Task: estimate the r2SCAN meta-GGA result for Li2MgTiO4 in Pc.
Answer: energy of formation -2.85 eV/atom

Q: What does r2SCAN meta-GGA give for BeCl2 in I-43d?
A: The volume is 24.0 Å³/atom.
In the lab, BeCl2 (Ibam) shows a volume of 22.58 Å³/atom (diffraction).